orthorhombic BaCuF₄ (Cmc2₁), ε_biax = -1.5% in the (001) plane by MACE-MPA-0+D3(BJ) (machine-learned potential) → V/N 15 Å³ per atom; vs measured: unstrained BaCuF4 (Cmc21): volume = 14.46 Å³/atom (diffraction)
trigonal Mo₂S₃Se (P3m1), +0.5% strain applied along the [11̄00] axis by PBE+D3(BJ) → V/N 18 Å³ per atom
tetragonal CuO (P4₂/mmc) by DFT (LDA) → V/N 10 Å³ per atom; vs measured: CuO (C2/c): volume = 10.13 Å³/atom (diffraction)
delta-MoN (P6₃mc), ε_biax = -3.6% in the (0001) plane by SevenNet-l3i5 (machine-learned potential) → V/N 10 Å³ per atom; vs measured: unstrained MoN (P63mc): volume = 10.01 Å³/atom (diffraction)
monoclinic HfZr₂N₃ (C2/m), -3% strain applied along the [001] axis by SevenNet-0 (machine-learned potential) → V/N 12 Å³ per atom
monoclinic GeSi₃O₈ (C2), ε_biax = -2.4% in the (100) plane by DFT (PBEsol) → V/N 14 Å³ per atom
CuGa2SiN4 (P-6m2), +2.25% biaxial strain in the (0001) plane by DFT (PBEsol) → V/N 11 Å³ per atom
orthorhombic MnFe₂Pd₃Ni₆ (Pmm2) by DFT (PBEsol) → V/N 12 Å³ per atom
trigonal In₃NPSb (P3m1) by LAK → V/N 26 Å³ per atom
rhombohedral Bi₂MnFeO₆ (R3) by SevenNet-l3i5 (machine-learned potential) → V/N 13 Å³ per atom
orthorhombic VTaO₄ (Cmmm), at 15 GPa by DFT (PBEsol) → V/N 10 Å³ per atom
monoclinic Co₅Pd₃ (C2/m), -4.5% strain applied along the [010] axis by PET-OMat-S (machine-learned potential) → V/N 12 Å³ per atom
orthorhombic InGa₃As₃Bi (Amm2), at 4 GPa by SevenNet-0 (machine-learned potential) → V/N 26 Å³ per atom
tetragonal HfZrGe₂O₈ (I4̄m2) by MACE-MPA-0 (machine-learned potential) → V/N 12 Å³ per atom
rhombohedral HfZr₂NbO₈ (R3̄m) by DFT (PBEsol) → V/N 11 Å³ per atom
monoclinic In₂GaAlN₄ (Pm) by GFN1-xTB (tight binding) → V/N 15 Å³ per atom